First-principles data

* (001) ZrTiSi surface (I4/mmm), 14.7 Å thick film: r2SCAN WF 3.24 eV
* (100) BaLaS$_2$F surface (P4/nmm), 4.2 Å thick film: PBEsol+D3(BJ) calculated smallest direct gap 2.122 eV
* Cd$_4$SSe$_3$ (C2/m), neutral interstitial H atom (H$_\text{i}$), supercell size: 32 atoms: r²SCAN+D3(BJ)-ATM density of electronic states g(E) within roughly 0.4 eV on either side of the Fermi level 0.070 states/eV per atom
* (010) RuCrP$_2$ surface (Pmc2$_1$), 12.2 Å thick film: vdW-DF3-opt1 WF 4.46 eV
* LiBaSb (P6$_3$/mmc): r2SCAN a-axis length 4.922 Å, lattice parameter c 9.191 Å [experiment: a = 4.898, c = 9.014 Å (293 K, diffraction)]
* Mg2C3 (Pnnm), Ni substituting for Mg, 12.5% Ni: PBEsol+SOC (remark: doubtful: the moment doesn't fit the electron count, so bands are partly filled on this k-mesh) total magnetization of the cell 1.763 μB, maximum local spin moment 0.998 μB, largest absolute orbital contribution to an atom's magnetic moment 0.147 μB
* Ti$_4$TaGe$_3$ (C2/c), Al-on-Ge substitution (Al$_\text{Ge}$) (next to 2 Ge and 8 Ti), sublattice concentration 1/12: r2SCAN substitution energy E$_{sub}$ 0.77 eV
* Ti5Re2Mo (Pmm2): PBEsol average volume per atom 15.5 Å3/atom
* MnFeRhSi (F-43m): PBEsol density of electronic states g(E) within roughly 0.4 eV on either side of the Fermi level 0.643 states/eV per atom, DOS spin polarization near E$_F$ 85.62 %, maximum local spin moment 2.924 μB
* ZrGe (Cmcm), (010) surface, 5.0 Å film: HSEsol+SOC (remark: doubtful: it includes the strain energy of another functional's geometry) γ$_{surf}$ 1.51 J/m2
* TiFe$_7$ (Im-3m): r2SCAN (remark: doubtful) density of electronic states g(E) within roughly 0.4 eV on either side of the Fermi level 0.727 states/eV per atom, DOS spin polarization near E$_F$ -52.40 %, maximum local spin moment 2.653 μB
* Sr$_2$Cu$_2$In$_2$Se$_3$S$_3$ (Cm): PET-OMat-S (machine-learned potential) Hill-averaged shear modulus G$_H$ 18.33 GPa, VRH-averaged elastic modulus E 48.29 GPa, maximum phonon frequency at Γ (simulation cell) 258.8 cm^-1, energy of mixing ΔE$_{mix}$ (reference states: SrCuInS$_3$ and SrCuInSe$_3$, both in space group Cmcm) 3.938 meV atom⁻¹, Poisson's ratio ν$_H$ in the Hill approximation 0.317, longitudinal sound velocity v$_l$ (polycrystalline) 3.608 km/s
* CsHgFCl$_2$ (P2$_1$/m): HSE06 calculated smallest direct gap 3.975 eV
* Ti$_8$Sn (I4/mmm), neutral Sn on the Ti site (Sn$_\text{Ti}$) (next to 1 Sn and 11 Ti), 27-atom cell, Ti-rich growth conditions: r2SCAN ΔE$_f$ 0.25 eV
* (100) Pb$_4$SnS$_5$ surface (C2/m), 12.0 Å thick film: HISS+SOC ionisation energy 5.23 eV
* TaNb$_5$Ir$_2$ (P-4m2), neutral Nb on the Ir site (Nb$_\text{Ir}$), relative to the pure elements, supercell of 32 atoms: PET-MAD-S 1.6 (machine-learned potential) ΔE$_f$ 1.83 eV
* Ta2Mo3 (R-3m), neutral Ta vacancy, 35-atom cell, Ta-rich: WC (remark: doubtful: it includes the strain energy of another functional's geometry) ΔE$_f$ 4.75 eV
* ScZr$_7$ (Immm), neutral Zr vacancy (V$_\text{Zr}$) (next to 2 Sc and 9 Zr), supercell size: 24 atoms: r2SCAN density of electronic states g(E) within roughly 0.4 eV on either side of the Fermi level 1.054 states/eV per atom
* AgAuAsPO$_4$ (Pm): OFR2 (remark: doubtful: it includes the strain energy of another functional's geometry) energy of mixing ΔE$_{mix}$ (reference states: AgAuP$_2$O$_4$ and AgAuAs$_2$O$_4$, both in space group Pm) 12.75 meV atom⁻¹
* YNiCuSi2 (I-4m2): HSE06 density of electronic states g(E) within roughly 0.4 eV on either side of the Fermi level 0.294 states/eV per atom
* Ca$_2$Pd$_2$Cu, (100) slab, ~7 Å thick, indexed on the ordered crystal's axes, outermost Ca replaced by Mg: PBEsol average nearest-neighbor distance ⟨d$_{NN}$⟩ 2.604 Å, out-of-plane distance between the outermost atoms 5.736 Å, nearest-neighbor distance between a substituted site and the rest of the film 2.683 Å
* Pt$_4$Ag, (101) slab, parent-cubic {531} orientation, thickness of about 10 Å, with replacement of the outermost platinum by nickel: PBEsol WF 4.91 eV
* HfTiTa$_2$Pt$_2$S$_{12}$ (P1): r²SCAN+D3(BJ) mean bond length at the Ti site for 6-fold coordination 2.459 Å
* Hf4BC3 (Pm-3m), neutral C interstitial, 32-atom cell, from the pure elements: r2SCAN ΔE$_f$ 0.60 eV